{"compound": "Sr₂Al₃GaSe₈", "space_group": "#6", "method": "N12", "volume [Å³/atom]": 26.3}
{"compound": "Sc₄P₃S", "space_group": "#65", "method": "DFT-HSE06", "calculated band gap [eV]": 0.00}
{"compound": "WC-type MoP", "system": "-1% equibiaxial strain in (112̄0)", "method": "MS1", "density of states within about 0.2 eV of the Fermi level [states/eV per atom]": 0.373, "mean Fermi velocity [10⁵ m/s]": 6.405, "energy relative to the unstrained cell [meV/atom]": 4.378, "mean in-plane stress, positive in tension [GPa]": -4.891}
{"compound": "Sr₄Sn₃O₁₀", "space_group": "#139", "method": "rigid-ion Morse (force field)", "volume [Å³/atom]": 14.1}
{"compound": "Li3BiSe4", "space_group": "I-42m", "method": "DFT-PBEsol", "remark": "doubtful", "mean electron mass [m_e]": 0.52}
{"compound": "NbSn2", "space_group": "Fddd", "system": "at 2 GPa", "method": "DFT-r2SCAN", "lattice constant a [Å]": 5.651, "lattice constant b [Å]": 9.834, "lattice constant c [Å]": 19.09, "density [g/cm³]": 8.272, "mean distance to the nearest neighbour [Å]": 2.877, "shortest distance from Sn to its first shell of neighbours [Å]": 2.854, "measured": "NbSn2 (Fddd): a = 5.648, b = 9.86, c = 19.127 Å (diffraction, on the paper's own axes); NbSn2 (Fddd) at ambient pressure: density 8.08 g/cm³"}
{"compound": "ordered In₀.₅Al₀.₅Te", "space_group": "#8", "system": "-1.5% uniaxial strain parallel to [100]", "method": "DFT-r2SCAN", "energy relative to the unstrained cell [meV/atom]": 0.990, "uniaxial stress, positive in tension [GPa]": -0.640}
{"compound": "tetragonal CHN", "method": "revM06", "calculated smallest direct gap [eV]": 10.74}
{"compound": "K₂SiAsP", "space_group": "#46", "system": "-2.4% uniaxial strain parallel to [001]", "method": "DFT-HSE06", "volume [Å³/atom]": 28.2}
{"compound": "PbNb6O16", "space_group": "Amm2", "method": "SevenNet-l3i5 (machine-learned potential)", "energy of formation [eV/atom]": -2.42}
{"compound": "Na₃OsS₄", "space_group": "#139", "method": "DFT-PBEsol", "density of states within about 0.2 eV of the Fermi level [states/eV per atom]": 0.569}
{"compound": "Fe₂P", "space_group": "#140", "method": "SCAN+rVV10", "density of states within about 0.4 eV of the Fermi level [states/eV per atom]": 0.578, "spin polarisation near the Fermi level [%]": -36.64, "largest spin moment on one atom [μB]": 1.649, "measured": "Fe2P (P-62m): ordered moment 1.7 μB (single crystal, for Fe, 77 K, polarized neutron diffraction at liquid-nitrogen temperature)"}